According to DFT (r2SCAN), FeAuOSe (Cmme) has a magnetic moment of 0.00 Bohr magnetons per atom.
According to DFT-LDA, Bi₂NdO₄Br (P4/mmm) has a magnetic moment of 0.38 Bohr magnetons per atom.
According to vdW-DF-C09, Sb₂RuFeO₆ (R3) has a magnetic moment of 0.38 Bohr magnetons per atom.
According to DFT (PBEsol), HfTaTi₂O₈ (hafnium tantalum titanium oxide) (Pmmm) ((001) biaxial strain, ε∥ = +1%, ε⊥ = 0) has a magnetic moment of 0.05 Bohr magnetons per atom.
According to DFT-LDA, Fe2CoNi (Pmmm) (-1% biaxial strain in the (001) plane) has a magnetic moment of 1.11 Bohr magnetons per atom.
According to DFT (PBE), AuBiV₂O₆ (gold bismuth vanadium oxide) (Pmm2) has a magnetic moment of 0.14 Bohr magnetons per atom.
At the DFT (r2SCAN) level, a sheet of ZrVSe3Te shows a magnetic moment of 0.22 Bohr magnetons per atom.
According to DFT (r2SCAN), the Mn-Co-Pd-Ni compound MnCoPdNi (Pmm2) has a magnetic moment of 1.71 Bohr magnetons per atom.
According to HSE03, VF₂ (vanadium difluoride) (P4₂/mnm) (under biaxial strain of +0.5% in the (001) plane) has a magnetic moment of 1.00 Bohr magnetons per atom.
At the r2SCAN+rVV10 level, CdCl2-type nickelous chloride (under biaxial strain of +2% in the (0001) plane) shows a magnetic moment of 0.67 Bohr magnetons per atom.
At the DFT (PBE) level, HfVO4 (Pmc21) shows a magnetic moment of 0.17 Bohr magnetons per atom.
At the HSEsol level, HfVS₄ (hafnium vanadium sulfide) (C2/m) (AFM, alternating (010) planes) shows a magnetic moment of 0.01 Bohr magnetons per atom.
According to DFT (PBE), Mn₂SSe (P6̄m2) has a magnetic moment of 0.00 Bohr magnetons per atom.
At the BLYP level, CuMnOS (Pm) shows a magnetic moment of 0.00 Bohr magnetons per atom.
At the DFT-LDA level, a two-dimensional crystal of VTe₂ (vanadium(IV) telluride) (+2% equibiaxial in-plane strain) (remark: doubtful) shows a magnetic moment of 0.09 Bohr magnetons per atom.
At the DFT (PBEsol) level, MnZnO₂ (manganese zinc oxide) (P3m1) (under biaxial strain of +3% in the (0001) plane) shows a magnetic moment of 1.24 Bohr magnetons per atom.
At the DFT (PBEsol) level, MnCdSeTe (Cm) (uniaxial [100] strain of +1.5%) shows a magnetic moment of 0.00 Bohr magnetons per atom.
At the DFT (PBE) level, the Co-Cu compound CoCu₃ (Fm3̄m) shows a magnetic moment of 0.39 Bohr magnetons per atom.
At the PW91 level, TiCrCO (Cm) (in the CrTiCN lattice) shows a magnetic moment of 0.00 Bohr magnetons per atom.
At the RPBE level, TaCrN2 (Pmm2) (on the lattice of TaWN2) shows a magnetic moment of 0.23 Bohr magnetons per atom.
According to WC, LiMnF₃ (lithium manganese fluoride) (R3̄c) (remark: not the ground state) has a magnetic moment of 1.00 Bohr magnetons per atom.
Measurements on LaCrGe3 (P63/mmc) find a saturation moment per atom of 0.24 μB (hexagonal, magnetization). According to DFT (r2SCAN), LaCrGe₃ (lanthanum chromium germanide) (P6₃/mmc) has a magnetic moment of 0.36 Bohr magnetons per atom.
According to DFT (r2SCAN), DyPt₂Si₂ (dysprosium platinum silicide) (P4/nmm) has a magnetic moment of 0.93 Bohr magnetons per atom.
According to DFT (r2SCAN), HfTiN₂ (hafnium titanium nitride) (P6̄m2) (under biaxial strain of -3% in the (101̄0) plane) has a magnetic moment of 0.15 Bohr magnetons per atom.